Computed values

Task: estimate the GFN1-xTB (tight binding) result for InP (indium monophosphide) (biaxially strained by -1% in the (001) plane) (remark: without LO-TO splitting).
Answer: highest zone-center phonon frequency 338 cm-1
Experimentally, unstrained InP (zinc blende, F-43m) has a highest zone-centre phonon of 302 cm⁻¹ (confocal micro-Raman).

Q: What does SevenNet-l3i5 (machine-learned potential) give for SbB₃O₆ (No. 5) (remark: without LO-TO splitting)?
A: The highest zone-center phonon frequency is 1402 cm-1.

Task: estimate the DFT-PBE result for Ga₂InP₂As (No. 44) (remark: without LO-TO splitting).
Answer: highest zone-center phonon frequency 335 cm-1

Task: estimate the SevenNet-0 (machine-learned potential) result for Bi4PO4Br (C2/m) (remark: without LO-TO splitting).
Answer: highest zone-center phonon frequency 433 cm-1

Task: estimate the DFT-PBE result for Sc₂YN₃ (No. 164) ((0001)-plane biaxial strain: -2.4%, cell clamped out of plane) (remark: without LO-TO splitting).
Answer: highest zone-center phonon frequency 639 cm-1

Task: estimate the GFN1-xTB (tight binding) result for alpha-Sn (Fd-3m) (-1.6% uniaxial strain along [001]) (remark: without LO-TO splitting).
Answer: highest zone-center phonon frequency 216 cm-1
Experimentally, Sn (diamond cubic (alpha-Sn), Fd-3m) has a highest zone-centre phonon of 198 cm⁻¹ (film, 300 K, Raman spectroscopy).

Q: What does PET-OMAD-S (machine-learned potential) give for Zn₃Cd₅Te₈ (No. 8) (remark: without LO-TO splitting)?
A: The highest zone-center phonon frequency is 183 cm-1.

Q: What does PET-OMAD-S+D3(BJ) (machine-learned potential) give for beta-copper monochloride (+0.8% uniaxial strain parallel to [1-100]) (remark: without LO-TO splitting)?
A: The highest zone-center phonon frequency is 293 cm-1.
As measured, unstrained CuCl (F-43m) has a highest zone-centre phonon of 173 cm⁻¹ (single crystal, 80 K, Raman).

Q: What does DFT-PBE give for B2 RuTi (remark: without LO-TO splitting)?
A: The highest zone-center phonon frequency is 219 cm-1.

Q: What does DFT-PBEsol give for HgMoTa₂ (No. 225) (P = 4 GPa) (remark: without LO-TO splitting)?
A: The highest zone-center phonon frequency is 194 cm-1.

Task: estimate the DFT-PBEsol result for hcp copper (No. 194) (biaxially strained by -2% in the (0001) plane) (remark: without LO-TO splitting).
Answer: highest zone-center phonon frequency 255 cm-1

Q: What does PET-OMAD-S (machine-learned potential) give for γ-TiCu (P4/nmm) (at 8 GPa) (remark: without LO-TO splitting)?
A: The highest zone-center phonon frequency is 327 cm-1.